| compound | symmetry | case | theory | result | lab value |
|---|---|---|---|---|---|
| barium ruthenate | P63mc, No. 186 | +3% (10-10) biaxial strain | r2SCAN | mean atomic volume 15.2 A^3/atom | unstrained BaRuO3 (R-3m): volume 13.78 Å³/atom (diffraction) |
| Ir3FeMn4 | I4/mmm, No. 139 | - | r2SCAN | net spin moment 1.88 μB per atom | - |
| beta-diniobium carbide | - | +2.25% shear, axes [11-20] and [1-100] | HSE06 | calculated energy band gap 0.00 eV | unstrained NbC0.5 (alloy, orthorhombic): band gap 0 eV (a metal, no gap) |
| C2H5N3O3 | Cc, No. 9 | - | LDA | CBM effective mass 2.16 m_0 | - |